ordered Sr1.5Ca0.5Zn in P4/mmm, #123 | WC | mean atomic volume 32.8 Å3/atom
BaPdZnAs2 in I-4m2 | DFT (r2SCAN) | mean atomic volume 22.3 Å3/atom
CaYB4 in P6/mmm, #191 | rev-vdW-DF2 | mean atomic volume 12.1 Å3/atom
Mg2CdS3 in Cc, #9 | hybrid DFT (HSE06) | mean atomic volume 23.6 Å3/atom
PdNiSb in F-43m, #216 | DFT (r2SCAN) | mean atomic volume 17.1 Å3/atom
hexagonal InGaO3 in P63/mmc, +0.8% biaxial strain in the (11-20) plane | optPBE-vdW | mean atomic volume 12.2 Å3/atom [experiment: unstrained InGaO3 (P63/mmc): volume 11.42 Å³/atom (diffraction)]
Pd7Cd in Fm-3m, -2.4% uniaxial strain along [110] | DFT (PBEsol) | mean atomic volume 14.9 Å3/atom
Cd3HgSb4As4 in R3m, #160, (0001) biaxial strain, ε = +3% | hybrid DFT (HSE06) | mean atomic volume 26.7 Å3/atom
TaNbV2C2 in P3m1, #156 | MACE-MPA-0 (machine-learned potential) | mean atomic volume 12.6 Å3/atom
NbAgCo4 in F-43m, #216 | DFT (PBEsol) | mean atomic volume 12.2 Å3/atom
Sn5GeSi3C3 in P31m, #157 | optPBE-vdW | mean atomic volume 21.4 Å3/atom
CuGe2P3 in Cm | DFT (r2SCAN) | mean atomic volume 19.1 Å3/atom
CuInSe2 in P-4m2 | DFT (PBEsol) | mean atomic volume 24.1 Å3/atom [experiment: CuInSe2 (I-42d): volume 24.29 Å³/atom (diffraction)]
La2Pt4ZnAg3 in C222, +2% biaxial strain in the (100) plane | hybrid DFT (HSE06) | mean atomic volume 21.1 Å3/atom
MnZn3Se4 in P-43m, #215 | hybrid DFT (HSE06) | mean atomic volume 24.4 Å3/atom
Ga3AlSb2PN in Pm, #6 | hybrid DFT (HSE06) | mean atomic volume 20.9 Å3/atom